Calculated properties

BaSr2I6 [R-3m] was studied in rev-vdW-DF2 (remark: doubtful: it includes the strain energy of another functional's geometry), where its ΔE<sub>f</sub> equals -2.04 eV/atom.
Within HISS, PtAu [Pmmn] (remark: doubtful: it includes the strain energy of another functional's geometry) is found to have an energy per atom referenced to the CuPt-type structure of 39.35 meV/atom.
Within r2SCAN+D3(BJ), orthorhombic Au<sub>2</sub>CdHfSe<sub>2</sub>Te<sub>2</sub> [Fmm2] is found to have an atomic volume of 29.3 A^3/atom.
Within r2SCAN+D4, face-centered cubic gold is found to have a calculated bandgap of 0.00 eV. In experiments on it, the band gap is 0 eV (a metal, no gap).
Within GGA-PBEsol, orthorhombic perovskite potassium niobate is found to have a lattice parameter a of 3.962 angstrom, a b-axis length of 5.684 angstrom, a unit-cell parameter c of 5.703 angstrom and a crystallographic density D<sub>x</sub> of 4.655 g cm⁻³. Measurements on it find a = 4.007 Å (perovskite, on the paper's own axes) and a density of 4.62 g/cm³ (distorted perovskite).
Within r²SCAN, orthorhombic Ge<sub>2</sub>HfO<sub>8</sub>Zr [Cmmm] is found to have an atomic volume of 11.0 A^3/atom.
tetragonal Br<sub>2</sub>ClIn<sub>2</sub>K [I4/mmm] was studied in GGA-PBEsol, where its Debye characteristic temperature from elastic data equals 139.2 K.
Within GGA-PBEsol, orthorhombic indium monosulfide (InS) [Pnnm] ((010) in-plane biaxial strain of -4.5%) (remark: doubtful: it relaxed to a cell whose proportions differ from the given one's by over 8%) is found to have an atomic volume of 21.7 A^3/atom. When unstrained InS (Pnnm) is measured, the volume is 23.29 Å³/atom (diffraction).
rhombohedral gallium aluminum germanide (GaAl<sub>2</sub>Ge) [R3m] was studied in GGA-PBEsol, where its K<sub>0</sub> equals 66 GPa.
Within HSE, Ag4SnBi [P4/mmm] is found to have a lowest Γ-point phonon frequency excluding acoustic modes (imaginary reported as negative) of 45.07 cm⁻¹.
Within WC, cubic aluminum nitride (AlN) [F-43m] (+1.5% strain along [111], no Poisson relaxation) is found to have a calculated lowest direct band-gap energy E<sub>dir</sub> of 3.962 eV. Experiment gives AlN (F-43m) a smallest direct gap of 5.93 eV (film, spectroscopic ellipsometry).
Within GGA-PBEsol, rhombohedral Co<sub>4</sub>P<sub>4</sub>S<sub>3</sub>Se [R3] is found to have a lowest Γ-point phonon frequency excluding acoustic modes (imaginary reported as negative) of 178.5 cm⁻¹, an average ε<sub>∞</sub> of 21.14 and a static refractive index n(0) averaged over directions of 4.598.